Compound	Space group	Theory	Remark	Enthalpy of formation [eV atom⁻¹]	observed
trigonal Ge$_{2}$SiSn	P3m1, No. 156	PET-OMat-S (machine-learned potential)	-	0.09	-
GdGaO3	C2/m	r2SCAN	doubtful: it includes the strain energy of another functional's geometry	-2.88	-
trigonal MgO$_{2}$Zn	P3m1, No. 156	rSCAN	-	-2.26	-
SiGe5Sb8	Pm	r²SCAN+rVV10	doubtful: it includes the strain energy of another functional's geometry	0.31	-
trigonal SSe$_{3}$Zr$_{2}$	P-3m1, No. 164	LDA	doubtful: it includes the strain energy of another functional's geometry	-1.44	-
GaTe	F-43m	r2SCAN	doubtful: it includes the strain energy of another functional's geometry	-0.05	GaTe (C2/m): formation enthalpy -78 kJ/mol (298 K, calorimetry)
cubic ClNaO$_{6}$Sr$_{2}$	Fm-3m, No. 225	PBE	doubtful: it includes the strain energy of another functional's geometry	-1.18	-
trigonal Cd$_{6}$S$_{5}$Se	P3m1, No. 156	PBE	doubtful: it includes the strain energy of another functional's geometry	-0.64	-
orthorhombic AuGe$_{2}$Ir	Pmn2$_{1}$, No. 31	r2SCAN	doubtful: it includes the strain energy of another functional's geometry	-0.08	-
WMoSe4	P-6m2	r²SCAN+rVV10	-	-0.68	-
ZrTi4N5	I4/m	rSCAN	doubtful: it includes the strain energy of another functional's geometry	-1.94	-
orthorhombic HfN$_{3}$NbTi	Imm2, No. 44	PBEsol	-	-1.72	-
ZrMo2NbN4	Cmmm	PET-MAD-S 1.6 (machine-learned potential)	-	-0.82	-
tetragonal CrMoO$_{6}$	P4/mmm, No. 123	PBEsol	-	-1.60	-
Mn3PtO	P-4m2	PBEsol	-	-0.57	-
Cu2ScAlO4	P2/m	MACE-MPA-0 (machine-learned potential)	-	-2.31	-
orthorhombic HfNb$_{2}$Si$_{6}$	C222, No. 21	revPBE	-	-0.52	-
monoclinic HfN$_{4}$Sr$_{2}$Zr	C2/m, No. 12	SevenNet-l3i5 (machine-learned potential)	-	-1.38	-
hexagonal BCo$_{4}$Y	P6/mmm, No. 191	LDA	doubtful: it includes the strain energy of another functional's geometry	-0.36	-
LaRu3GeSi	P6/mmm	SevenNet-l3i5 (machine-learned potential)	-	-0.59	-
α-gallia	R-3c, No. 167	LDA	doubtful: it includes the strain energy of another functional's geometry	-2.20	Ga2O3 (C2/m): formation enthalpy -1089 kJ/mol, or -2.258 eV/atom (298 K, Kubaschewski thermochemical tables)
rhombohedral Au$_{5}$Sn	R32, No. 155	PBE	-	-0.05	formation enthalpy -34.8 kJ/mol (ζ′, hcp)
MnP-type nickel monogermanide	-	SevenNet-l3i5 (machine-learned potential)	-	-0.32	-
trigonal C$_{6}$Si$_{3}$Ta$_{2}$W	P3m1, No. 156	PBE	-	0.09	-